DFT results

CaCrRh2 (P4/mmm); DFT-PBEsol; bulk elastic modulus: 129 GPa
IrTa (Pm-3m); RPA@r2SCAN; ΔEf: -0.3 eV per atom
Co2Sn3Pb (Pn-3m); DFT-PBEsol; lowest optical phonon frequency at Γ (imaginary shown as negative): 55.64 cm-1
C20H13Br2Sb (P-1); r2SCAN+D4; computed Eg^dir: 3.131 eV
Ir8Ge (I4/mmm); DFT-PBEsol; volume: 14 Å³ per atom
Cu3PtZn (C2/c); DFT-HSE06; computed energy gap: 0.0 eV
ZrCoNi6 (P4/mmm); DFT-PBEsol; volume: 12 Å³ per atom
NbFe6Ir (P4/mmm); DFT-PBEsol; ΔEf: 0.0 eV per atom
C6H8N8S8 (C2/m), under 3 GPa pressure; rVV10; mean density of states in a window of roughly ±0.4 eV centred on EF: 0.125 states/eV per atom
BaCa3S4 (Cmmm), atomic ordering with Imma symmetry; RPA@r2SCAN; ΔE relative to the Cmmm configuration: 0.011 meV per atom
Au2BrClI4 (Pm); r2SCAN+D4 (remark: doubtful: it includes the strain energy of another functional's geometry); ΔEf: -0.2 eV per atom
N (nitrogen) (R-3c), [1-100]–[11-20] shear strain: +3.6%; evGW0@r2SCAN; computed energy gap: 14.2 eV [expt.: N2 (Pa-3): optical gap = 8.5 eV (film, 6 K, VUV absorption)]